Cr7Ge in No. 200, +2% biaxial strain in the (111) plane
functional: r2SCAN
density of states within about 0.2 eV of the Fermi energy: 0.771 states/eV per atom
ΔE vs. the undeformed cell: 10.10 meV/atom
half-trace of the in-plane stress tensor (compression negative): 6.866 GPa

Al5P3As2 in No. 5
functional: r2SCAN+D3(BJ)
theoretical band gap: 1.8 eV

MgRh4Al3 in No. 65, +0.5% biaxial strain in the (001) plane
functional: PET-OMAD-S (machine-learned potential)
ΔE vs. the undeformed cell: 0.659 meV/atom
half-trace of the in-plane stress tensor (compression negative): 1.565 GPa

Lu5Ru4In in No. 123
functional: PBEsol
density of states within about 0.2 eV of the Fermi energy: 0.685 states/eV per atom
shear modulus (VRH average): 50.98 GPa
Hill Young's modulus EH: 132.5 GPa
C11: 208.2 GPa
C12: 75.57 GPa
C13: 77.98 GPa

GaB4As3PSb in No. 1, at 12 GPa
functional: HSE06
lattice parameter a: 4.878 Å
b-axis length: 5.918 Å
lattice parameter c: 5.932 Å
theoretical density: 5.706 g/cm3
average nearest-neighbor distance: 2.027 Å
shortest bond length from B to its first coordination sphere: 1.926 Å

C7H10O5 in No. 1
functional: rVV10
average volume per atom: 8 Å³/atom
lab value: volume = 8.71 Å³/atom (100 K, diffraction)

Nb3GeO6 in No. 182
functional: MACE-MPA-0 (machine-learned potential)
shear modulus (VRH average): 36.81 GPa
Hill Young's modulus EH: 103.1 GPa
C11: 348.8 GPa
C12: 191.1 GPa
C13: 76.04 GPa
C33: 244.1 GPa

CsSrBiBr6 in No. 163, on the lattice of CsCaBiBr6
functional: DD-RSH-CAM
theoretical lowest direct bandgap: 6.035 eV

Hf4FeZn in No. 123
functional: r2SCAN-L
remark: doubtful: it includes the strain energy of another functional's geometry
heat of formation: -0.1 eV per atom

HfSiSe in P4/nmm
functional: LDA
lowest q = 0 optical phonon frequency ν_opt (minus sign if imaginary): 98.28 cm⁻¹

Cs2O in Pnma
functional: LDA
remark: doubtful: it includes the strain energy of another functional's geometry
E − E(R-3m): 58.84 meV/atom

Cs2RhCl5 in No. 123
functional: SevenNet-0 (machine-learned potential)
C44: 4.61 GPa
ν (Hill average): 0.292
longitudinal sound velocity vl (polycrystalline): 2.407 km/s
aggregate shear-wave velocity VS: 1.303 km/s
elastic Debye temperature θD: 132.9 K

BaIn in No. 63
functional: PET-OMat-S (machine-learned potential)
remark: doubtful: it relaxed to a cell whose proportions differ from the given one's by over 8%
heat of formation: -0.4 eV per atom

Sn2LaPt in No. 63
functional: HSE06
density of states within about 0.2 eV of the Fermi energy: 0.148 states/eV per atom

PdFe6 in No. 12
functional: r2SCAN
theoretical density: 8.488 g/cm3
average nearest-neighbor distance: 2.488 Å
lattice parameter a: 9.266 Å
b-axis length: 2.905 Å
lattice parameter c: 6.483 Å
β angle of the conventional unit cell: 98.16 degrees

GaB3N2P2, ultrathin sheet, -2% uniaxial strain in its plane, at right angles to a shortest lattice vector
functional: LAK
remark: doubtful: the cell may not be fully relaxed
electron affinity (EA): 3.4 eV

Na2FeBr4 in Cmmm, spins parallel
functional: BLYP
net magnetic moment μ: 0.6 Bohr magnetons per atom

Cd4N2Se in No. 63
functional: r2SCAN
heat of formation: 0.2 eV per atom

La5InSe4 in No. 87
functional: HSE06
density of states within about 0.2 eV of the Fermi energy: 0.342 states/eV per atom

Ga5PAs3Sb in No. 44
functional: HSE06
theoretical band gap: 1.1 eV

Cs2MnF6 in P-3m1, -1% biaxial strain in the (0001) plane
functional: r2SCAN
maximum atom-resolved spin moment: 2.779 Bohr magnetons

Hf6NO in No. 148, at 1.5 GPa
functional: HSE06
density of states within about 0.2 eV of the Fermi energy: 0.297 states/eV per atom

SnBr2 in Pnma, +1.5% uniaxial strain along [001]
functional: LDA
theoretical lowest direct bandgap: 2.259 eV
lab value: unstrained SnBr2 (Pnma): band gap = 3.4 eV (powder, 300 K, diffuse reflectance)

BTe in No. 42
functional: r2SCAN+rVV10
remark: doubtful
conduction-band effective mass: 0.36 m_e